compound  space group  method  volume [Å³/atom]  experimental value
Co2PdAl3  P4/mmm  SevenNet-l3i5 (machine-learned potential)  12.6  -
HfMg₂P₄Ti  P1̄, #2  r2SCAN  17.9  -
SnS  I4/m  PBEsol  28.6  SnS (Pnma): volume 24.54 Å³/atom (diffraction)
Al4Zr2TiO12  R-3  rigid-ion Morse (force field)  10.0  -
GePt₂Zn  P2₁/m, #11  MACE-MPA-0 (machine-learned potential)  16.8  -
BaHfO₆PbZr  Cm, #8  SevenNet-l3i5 (machine-learned potential)  15.1  -
CoHfSi  I4/mmm, #139  r2SCAN+rVV10  14.4  -
Co₄Ti₃V  P4/mmm, #123  r2SCAN  13.0  -